crystal; space group; case; method; remark; theoretical E_gap [eV]; experiment
Th2CeO6; Immm; -; r2SCANh; -; 3.05; -
Ga₂B₂AsSb₃; No. 6; -; HSE06; -; 0.00; -
RhCo; P-6m2; -1% biaxial strain in the (0001) plane; LDA; -; 0.00; -
WTiV2Si4; Pmm2; -2.25% biaxial strain in the (100) plane, other dimensions held; PBEsol; -; 0.00; -
Sc3InGa2N6; C2/m; C2/m order with 40% unlike pairs; WC; -; 1.54; -
WTaN₂; No. 156; +2% [0001] uniaxial strain, lateral dimensions fixed; WC; -; 0.00; -
MoWSe₃Te; No. 156; at p = 4.5 GPa; HSE06@PBE; -; 0.82; -
MgSr₂B₂O₆; No. 12; -; HSE06; -; 6.32; optical gap = 7.21 eV (single crystal, UV cut-off edge in transmission)
Cd₂CaP₂; No. 164; at p = 6 GPa; PBEsol; -; 1.14; Cd2CaP2 (P-3m1) at ambient pressure: band gap = 1.58 eV (powder, photoluminescence)
MoWSe₄; No. 51; -; HSE06@PBE; -; 1.18; Mo0.5W0.5Se2 (monolayer, P63/mmc): optical gap = 1.63 eV (monolayer, 12 K, photoluminescence)
ZnCdSi₄O₁₀; No. 38; -; r2SCAN; -; 3.33; -
perovskite VSrO₃; -; ε_biax = -1.5% in the (110) plane; SCAN; -; 0.00; -
PtBaSi₃; No. 107; -; RPBE; -; 0.00; band gap = 0 eV (a metal, no gap)
PtCo₃Si₈; No. 65; at p = 4 GPa; LDA; -; 0.00; -
LaScO3; P3m1; at 4 GPa; optB86b-vdW; -; 3.59; LaScO3 (Pnma) at ambient pressure: band gap = 6.0 eV (onset of optical conductivity)
Sr4AgCuO8; C2/m; -4.5% biaxial strain in the (001) plane, other dimensions held; vdW-DF-C09; -; 0.00; -
TlYOSe; No. 25; ε_biax = +1.6% in the (010) plane; r2SCAN; -; 0.90; -
Zn₃GeO₄; No. 8; at p = 8 GPa; PBE; doubtful: so small a gap may close between the k-points; 0.04; -
BiPb₂PO₆; No. 123; cell parameters taken from Pb₂BiVO₆; HSE06; -; 0.00; -
Pt₂BaS₃; No. 92; ε_biax = -0.8% in the (001) plane; HSE06@PBE; -; 1.96; -
HfK₂F₆; No. 15; ε_biax = +2% in the (001) plane; PBEsol; -; 6.85; -
SnSi₄C₅; No. 82; at p = 12 GPa; PBE0@PBE; -; 3.14; -
MoAl; No. 65; -; PBEsol; -; 0.00; -
Al₂GaIn₂Sb₅; No. 8; ε_biax = -1.5% in the (001) plane; r2SCAN; -; 0.81; -